First-principles data

At the DFT (PBE) level, cubic SrSeO4 (No. 216) (in the BaSeO4 lattice) shows a calculated band gap of 2.9 eV. According to r2SCAN meta-GGA, tetragonal ScPS4 (No. 82) (remark: doubtful: it relaxed to a cell whose proportions differ from the given one's by over 8%) has a hole mass (harmonic mean over directions) of 1.645 m_e, an elastic constant C11 of 29.55 GPa, an elastic constant C12 of 14.56 GPa, an elastic constant C13 of 11.95 GPa and an elastic constant C33 of 15.85 GPa. At the r2SCAN meta-GGA level, trigonal NbMo3C2N2 (No. 156) ((0001)-plane biaxial strain: +3.6%) shows a strain normal to the (0001) plane of -1.779 %. According to PET-OMat-S (machine-learned potential), cubic Fe3Ge (No. 221) has a volume of 12 Å³/atom. Experiment gives Fe3Ge (P63/mmc) a volume of 12.21 Å³/atom (diffraction). According to HSE06 hybrid DFT, tetragonal RbFeF4 (No. 123) ((001)-plane biaxial strain: +3%) has a calculated band gap of 4.6 eV. At the DFT (PBE) level, orthorhombic SrNiIn4 (No. 63) shows a net magnetic moment of 0.0 μB/atom. According to GFN1-xTB (tight binding), rhombohedral SnSi3 (No. 160) (in the GeSi3 lattice) (remark: without LO-TO splitting) has a highest zone-center phonon frequency of 512 cm-1. At the DFT (PBE) level, a two-dimensional crystal of HfVSe2Te2 (+2% uniaxial strain along the shortest lattice vector) shows a net magnetic moment of 0.2 μB/atom. At the DFT (PBEsol) level, monoclinic In2Ga2AlAs5 (No. 8) (+1% strain applied along the [001] axis) shows a volume of 25 Å³/atom. According to PET-MAD-S 1.6 (machine-learned potential), tetragonal InAuSb2 (No. 115) (in the InGaSb2 lattice) has a bulk modulus of 50 GPa. According to DFT (PBEsol), trigonal GaAlB2N4 (No. 156) ((0001)-plane biaxial strain: -1.5%) has a lattice constant a of 2.813 Å, a lattice constant c of 19.03 Å, a density of 4.441 g/cm³, a mean distance to the nearest neighbour of 1.668 Å, a shortest distance from Al to its first shell of neighbours of 1.791 Å and a longest distance from Al to its first shell of neighbours of 1.890 Å. At the MACE-MPA-0 (machine-learned potential) level, triclinic TiGeSi2N4O2 (No. 1) shows a volume of 14 Å³/atom.